DFT-HSE06 predicts that brucite MgH2O2 in P-3m1, no. 164 has a calculated direct gap E_g,dir of 6.411 eV.

DFT-PBEsol predicts that rock-salt PbSe in Fm-3m, no. 225 has a calculated direct gap E_g,dir of 0.174 eV. As measured, it has a smallest direct gap of 0.29 eV (rocksalt, 300 K, direct).

GW (G₀W₀@PBE) gives antifluorite Li2Se in Fm-3m, no. 225 (under 6 GPa) a calculated direct gap E_g,dir of 5.758 eV.

DFT-PBEsol predicts that Al3P2Sb in I-4m2, no. 119 (+0.8% (001) biaxial strain) has a calculated direct gap E_g,dir of 1.093 eV.

GW (G₀W₀@PBE) predicts that Na2Te in Fm-3m (-1% uniaxial strain along [001]) has a calculated direct gap E_g,dir of 3.486 eV.

GFN1-xTB (tight binding) gives anatase (TiO2) (under 2.5 GPa) a calculated direct gap E_g,dir of 1.762 eV. When TiO2 (anatase, I41/amd) at ambient pressure is measured, the smallest direct gap is 3.98 eV (experiment quoted from earlier work).

WC predicts that GaAl2AsP2 in P3m1, no. 156 has a calculated direct gap E_g,dir of 1.520 eV.

DFT-HSE06 predicts that rock-salt CaSe (under 3 GPa) has a calculated direct gap E_g,dir of 3.998 eV. In experiments on CaSe (Fm-3m) at ambient pressure, the smallest direct gap is 4.9 eV.

GW (G₀W₀@PBE) gives 2H-SnS2 in P-3m1, no. 164 (-2% (0001) biaxial strain) a calculated direct gap E_g,dir of 2.643 eV. In experiments on unstrained SnS2 (CdI2 type (C6), P-3m1), the smallest direct gap is 2.88 eV (direct transition, optical absorption).

AM05 gives TiPdSi in F-43m, no. 216 (keeping the HfPdSi lattice) a calculated direct gap E_g,dir of 1.393 eV.

PW91 gives rhombohedral GeTe (under biaxial strain of +2% in the (0001) plane, other dimensions fixed) a calculated direct gap E_g,dir of 0.811 eV.

DFT-PBE predicts that 3C-SiC (under 5 GPa) has a calculated direct gap E_g,dir of 4.584 eV. In experiments on SiC (cubic, F-43m) at ambient pressure, the smallest direct gap is 6.0 eV (300 K).